DFT results

Calculations on WOF₃ [Immm, orthorhombic] with r2SCAN+rVV10 yield an atomic volume of 12.2 Å^3/atom.

With PBE0, we obtain for cubic rubidium cadmium fluoride an atomic volume of 17.5 Å^3/atom.

With PBE, we obtain for the Co-Pd compound CoPd₂ [I4/mcm, tetragonal] an atomic volume of 14.4 Å^3/atom.

Calculations on CrTaN₂ (chromium tantalum nitride) [P6₃/mmc, hexagonal] with r²SCAN yield an atomic volume of 9.9 Å^3/atom.

In the lab, NaMnF3 (Pnma) shows a volume of 12.76 Å³/atom (diffraction). Calculations on sodium manganese trifluoride [R3m, rhombohedral] with r2SCAN+U yield an atomic volume of 14.2 Å^3/atom.

With r2SCAN+U, we obtain for Rb2Os2Mo6O27 [P-1] an atomic volume of 18.1 Å^3/atom.

With PBE, we obtain for Cs₂PtBr₂Cl₄ [I4/mmm, tetragonal] an atomic volume of 34.5 Å^3/atom.

Calculations on RbNaBeF₄ (rubidium sodium beryllium fluoride) [P3, trigonal] with r²SCAN yield an atomic volume of 14.1 Å^3/atom.

Calculations on HgP₂N₄ [I4̄, tetragonal] with r2SCAN+rVV10 yield an atomic volume of 11.8 Å^3/atom.

Calculations on the Au-Zn compound Au₃Zn₄ [I4̄3d, cubic] with PBE yield an atomic volume of 17.2 Å^3/atom.

With r2SCAN+rVV10, we obtain for Lu₂YN₂I₃ [C2/m, monoclinic] an atomic volume of 25.7 Å^3/atom.

With r²SCAN, we obtain for LaEu₂F₇ (lanthanum europium fluoride) [Imm2, orthorhombic] an atomic volume of 14.7 Å^3/atom.

With r²SCAN, we obtain for CsCl2 [I4/mmm] an atomic volume of 39.5 Å^3/atom.

Calculations on lead metavanadate [Pnma, orthorhombic] with r²SCAN yield an atomic volume of 12.7 Å^3/atom.

With r²SCAN, we obtain for Ce2Pt3Ge5 [Ibam] an atomic volume of 19.3 Å^3/atom.

With r2SCAN+U+rVV10, we obtain for Mn₇S₂Cl₁₀ [P3̄m1, trigonal] an atomic volume of 21.7 Å^3/atom.